First-principles data

1. ordered Cd0.5Zn0.5S in R3m: LDA (remark: doubtful: it includes the strain energy of another functional's geometry) ΔH_f -0.7 eV/atom
2. KInTe2 (101) surface in I4/mcm, film thickness 8.5 Å: rSCAN E_vac − E_VBM 5.0 eV
3. AgPAsI (110) surface in Pmm2, film thickness 11.0 Å: GGA-PBEsol (remark: doubtful: the cells may differ in a second way, such as a distortion that only some of them made, so their differences needn't come from the stated change) nearest-neighbor distance averaged over all atoms 2.475 Å, height difference between the highest and lowest nuclei in the film 10.34 Å, shortest nearest-neighbor distance 2.187 Å
4. TiHfCN in P4/mmm, +0.5% biaxial strain in the (001) plane, indexed on the ordered cell: rSCAN N(E) within ~0.4 eV of E_F 0.279 states/eV per atom
5. HfZrTiN3 in Imm2, neutral Ti-on-Hf antisite, 30-atom cell, from the pure elements: r²SCAN (remark: doubtful) E_form 0.0 eV
6. CdZnGe2O6 in R3: GGA-PBEsol a-axis lattice constant 5.071 Å, length of lattice vector c 14.38 Å, density ρ 6.517 g cm⁻³, nearest-neighbor distance averaged over all atoms 1.931 Å, mean nearest-neighbour (NN) distance of germanium for a coordination number of 6 1.918 Å
7. ScGa3O6 in Cm, neutral Ga vacancy (site 1 of 3), 30-atom cell: GGA-PBE theoretical widest band gap in the vicinity of the Fermi level 2.302 eV, theoretical energy of the lowest unoccupied state relative to the highest occupied state 0.054 eV
8. ordered ZnSe0.5Te0.5 in R3m: Stillinger-Weber (force field) volume 26 Å^3/atom
9. NbMoAs2 (11-20) surface in P-6m2, film thickness 9.5 Å: GGA-PBEsol E_vac − E_F 4.4 eV
10. MgZn2Te3 in Imm2: r2SCAN+D3(BJ) theoretical electronic band gap 2.2 eV
11. MnCo2 (0001) surface in P-3m1, film thickness 5.9 Å: PET-OMat-S (machine-learned potential) surface energy per unit area 2.2 J/m2
12. ordered In0.5Sc0.5N in Cm: GGA-PBEsol volume 15 Å^3/atom
13. LiAlO2 (001) surface in P41212, film thickness 4.7 Å: SevenNet-l3i5 (machine-learned potential) surface energy per unit area 1.6 J/m2
14. PdSe2 in Pa-3, (010) surface, 9.5 Å film: GGA-PBE E_vac − E_F 4.8 eV; vs measured: PdSe2 (puckered pentagonal layered, Pbca): work function 4.88 eV (film, 20 layers, Kelvin probe force microscopy)
15. rock-salt HfN (001) surface in Fm-3m, film thickness 9.1 Å: r2SCAN+D3(BJ)-ATM E_vac − E_F 2.3 eV; vs measured: HfN (Fm-3m): work function 3.7 eV
16. CdI2-type HfS2: LDA harmonic average of the effective mass of holes over crystal directions 0.622 m_0
17. ordered In0.5Ga0.5S in P63mc, two-dimensional crystal, 2-layer stack: RPBE+D3 (remark: doubtful) E_vac − E_VBM 6.3 eV
18. CoNi3Si8 in Pmmm, neutral Co self-interstitial (Co_{i}), 24-atom supercell, referenced to the pure elements: LDA (remark: doubtful: it includes the strain energy of another functional's geometry) E_form -0.2 eV
19. AsSbSTe2 in R3m, two-dimensional crystal, 3-layer stack: PBE+D3(BJ) theoretical electronic band gap 0.5 eV
20. GaAl5N6 (10-10) surface in P31m, film thickness 14.1 Å: HSE06@PBE theoretical minimum direct band gap 4.162 eV
21. TaWB2 in R-3m, neutral B vacancy defect (v_{B}), 28 atoms per supercell: GGA-PBE average displacement of first-nearest-neighbor atoms away from the defect site 0.052 Å, largest host-atom relaxation distance 0.067 Å
22. CaCl2-type TiO2, H atom occupying an O lattice site (H_{O}), 3.12% H doping, -1.5% biaxial strain in the (100) plane: GGA-PBE a-axis lattice constant 4.574 Å, unit-cell edge length b 4.737 Å, length of lattice vector c 2.919 Å, mean distance between the dopant and its 3 nearest neighbours 2.106 Å, atomic volume change ΔΩ/Ω_0 0.187 %
23. NaBaP in P-62m: SevenNet-l3i5 (machine-learned potential) ΔH_f -0.8 eV/atom
24. face-centered cubic Au (111) surface, film thickness 9.3 Å: GGA-PBE (remark: doubtful: it includes the strain energy of another functional's geometry) surface energy per unit area 0.6 J/m2; vs measured: Au (Fm-3m): mean surface energy 1.41 J/m² (near melting point)
25. MnP-type CoP: r²SCAN volume 11 Å^3/atom; vs measured: volume 11.66 Å³/atom (diffraction)
26. monoclinic GaAlO3 in C2/m: WC theoretical electronic band gap 3.3 eV; vs measured: GaAlO3 (alloy, R-3c): band gap 6.45 eV (film, XPS energy-loss onset)
27. TaNbW2S8, Cl atom occupying a S lattice site (Cl_{S}) (next to 1 Nb, 1 Ta and 1 W) in a sheet, substituted fraction x = 1/24: GGA-PBE N(E) within ~0.4 eV of E_F 0.376 states/eV per atom
28. ordered Sb2Se1.5Te1.5 (010) surface in C2/m, film thickness 8.3 Å: r²SCAN E_vac − E_VBM 5.0 eV
29. A-type La2O3, neutral La vacancy defect (v_{La}), 30 atoms per supercell: GGA-PBE M_tot per cell 2.996 Bohr magnetons, largest atomic spin magnetic moment 0.248 Bohr magnetons
30. ordered Hg0.25Zn0.75S in Cm: GGA-PBEsol theoretical minimum direct band gap 1.156 eV
31. Ga2ScAlO6 in R3: MACE-MPA-0 (machine-learned potential) Voigt–Reuss–Hill shear modulus 86.70 GPa, Young's modulus (Voigt–Reuss–Hill average) 225.5 GPa, ω_max(Γ) of the simulation cell 663.6 cm^-1, E_mix (ref. GaAlO3 and GaScO3, both R32) 6.889 meV per atom, Poisson's ratio (Voigt–Reuss–Hill average) 0.300, v_L (polycrystal) 7.748 km s⁻¹
32. Si2CGe in R3m, (11-20) surface, 5.3 Å film: PBE+D3 E_vac − E_F 5.0 eV